Simulation summary

NiSn4 (Fmmm) | HSE06 | average volume per atom 23.5 Å^3/atom
delta-Al3Ni2 (P-3m1), ε_[11-20] = -3%, uniaxial | r2SCAN | average volume per atom 13.3 Å^3/atom
NiSi2 (Fm-3m), biaxial ε∥ = +3.6%, (111) plane | HSE06 | average volume per atom 13.7 Å^3/atom; vs experimental value: unstrained NiSi2 (Fm-3m): volume 13.17 Å³/atom (diffraction)
CdPbSnTe3 (Imm2) | LDA | average volume per atom 29.7 Å^3/atom